First-principles data

Within r2SCAN+D4, zero-dimensional perovskite PbCs4Br6 (remark: without LO-TO splitting) is found to have a maximum zone-center phonon frequency (no LO-TO splitting) of 123 cm-1. Experiment gives PbCs4Br6 (R-3c) a highest zone-centre phonon of 126 cm⁻¹ (film, Raman spectroscopy). Within PBE0, zircon-type LuVO4 in I41/amd (remark: without LO-TO splitting) is found to have a maximum zone-center phonon frequency (no LO-TO splitting) of 947 cm-1. In experiments on LuVO4 (I41/amd), the highest zone-centre phonon is 901 cm⁻¹ (Raman). Li2ZrF6 in P-31m was studied in optB86b-vdW (remark: without LO-TO splitting), where its maximum zone-center phonon frequency (no LO-TO splitting) equals 568 cm-1. Within DFT-PBE, SnZrS3 in Pnma (remark: without LO-TO splitting) is found to have a maximum zone-center phonon frequency (no LO-TO splitting) of 319 cm-1. Experimentally, it has a highest zone-centre phonon of 331.5 cm⁻¹ (single crystal, 5 K, Raman). AlTa2C MAX phase was studied in rev-vdW-DF2 (remark: without LO-TO splitting), where its maximum zone-center phonon frequency (no LO-TO splitting) equals 666 cm-1. Within DFT-HSE06, Ta3N5 in Cmcm (remark: without LO-TO splitting) is found to have a maximum zone-center phonon frequency (no LO-TO splitting) of 911 cm-1. When Ta3N5 (orthorhombic Ta3N5, Cmcm) is measured, the highest zone-centre phonon is 910 cm⁻¹ (film, 300 K, Raman spectroscopy). beta-Cs2SO4 was studied in r2SCANh (remark: without LO-TO splitting), where its maximum zone-center phonon frequency (no LO-TO splitting) equals 1156 cm-1. Within vdW-DF-cx, scheelite-type MoPbO4 (remark: without LO-TO splitting) is found to have a maximum zone-center phonon frequency (no LO-TO splitting) of 861 cm-1. In experiments on it, the highest zone-centre phonon is 866 cm⁻¹ (powder, Raman). Within DFT-PBEsol, Nb3Br8 in R-3m (remark: without LO-TO splitting) is found to have a maximum zone-center phonon frequency (no LO-TO splitting) of 310 cm-1. As measured, it has a highest zone-centre phonon of 310 cm⁻¹ (300 K, polarized Raman scattering). Within DFT (LDA), cubic CoO in Fm-3m (remark: without LO-TO splitting) is found to have a maximum zone-center phonon frequency (no LO-TO splitting) of 376 cm-1. As measured, it has a highest zone-centre phonon of 363.1 cm⁻¹ (distorted rocksalt, antiferromagnetic, single crystal, 8 K, infrared reflectivity). cubic BP was studied in PBE+D3 (remark: without LO-TO splitting), where its maximum zone-center phonon frequency (no LO-TO splitting) equals 822 cm-1. Measurements on BP (F-43m) find a highest zone-centre phonon of 794 cm⁻¹ (zinc blende, 300 K, Raman scattering). Within PET-OMAD, harmonic, on a structure that the potential relaxed and DFT didn't, AlAs (remark: without LO-TO splitting) is found to have a maximum zone-center phonon frequency (no LO-TO splitting) of 350 cm-1. In experiments on AlAs (F-43m), the highest zone-centre phonon is 363 cm⁻¹ (zinc blende, Raman). Within PET-OMat, harmonic, on a structure that the potential relaxed and DFT didn't, HfCs2F6 in P-3m1 (remark: without LO-TO splitting) is found to have a maximum zone-center phonon frequency (no LO-TO splitting) of 562 cm-1. AlN in F-43m was studied in r2SCAN+rVV10 (remark: without LO-TO splitting), where its maximum zone-center phonon frequency (no LO-TO splitting) equals 667 cm-1. As measured, AlN (F-43m) has a highest zone-centre phonon of 646 cm⁻¹ (film, infrared spectroscopic ellipsometry). CuCrO2 in R-3m was studied in revPBE (remark: without LO-TO splitting), where its maximum zone-center phonon frequency (no LO-TO splitting) equals 634 cm-1. Experiment gives CuCrO2 (R-3m) a highest zone-centre phonon of 703 cm⁻¹ (3-layer polytype, powder, Raman). NaCl-type YbS was studied in AM05 (remark: without LO-TO splitting), where its maximum zone-center phonon frequency (no LO-TO splitting) equals 237 cm-1. In the lab, it shows a zone-centre TO phonon of 199 cm⁻¹ (IR). Within revPBE+D3, α-W2LuKO8 (remark: without LO-TO splitting) is found to have a maximum zone-center phonon frequency (no LO-TO splitting) of 913 cm-1. Ca12Al14O33 in I-4 was studied in SCAN (remark: without LO-TO splitting), where its maximum zone-center phonon frequency (no LO-TO splitting) equals 945 cm-1. spinel ZnFe2O4 in Fd-3m was studied in rev-vdW-DF2 (remark: without LO-TO splitting), where its maximum zone-center phonon frequency (no LO-TO splitting) equals 686 cm-1. In the lab, it shows a highest zone-centre phonon of 647 cm⁻¹ (spinel, 300 K, Raman spectroscopy). Within HSEsol, fluorite CdF2 in Fm-3m (remark: without LO-TO splitting) is found to have a maximum zone-center phonon frequency (no LO-TO splitting) of 314 cm-1. When it is measured, the highest zone-centre phonon is 315 cm⁻¹ (300 K, Raman scattering). Within DFT-PBE, wittichenite Cu3BiS3 (remark: without LO-TO splitting) is found to have a maximum zone-center phonon frequency (no LO-TO splitting) of 327 cm-1. Measurements on Cu3BiS3 (P212121) find a highest zone-centre phonon of 331 cm⁻¹ (film, Raman). Within vdW-DF-cx, corundum-type Ta2Mg4O9 (remark: without LO-TO splitting) is found to have a maximum zone-center phonon frequency (no LO-TO splitting) of 799 cm-1. In the lab, Ta2Mg4O9 (P-3c1) shows a highest zone-centre phonon of 823 cm⁻¹ (powder, 84 K, Raman scattering). Within DFT (LDA), rock-salt SrO in Fm-3m (remark: without LO-TO splitting) is found to have a maximum zone-center phonon frequency (no LO-TO splitting) of 216 cm-1. In experiments on SrO (Fm-3m), the highest zone-centre phonon is 227 cm⁻¹ (infrared dielectric response). Within PBE+D3, 3C-SiC in F-43m (remark: without LO-TO splitting) is found to have a maximum zone-center phonon frequency (no LO-TO splitting) of 794 cm-1. Experiment gives SiC (F-43m) a highest zone-centre phonon of 797.5 cm⁻¹ (3C (zinc blende), 292 K, FTIR reflectance).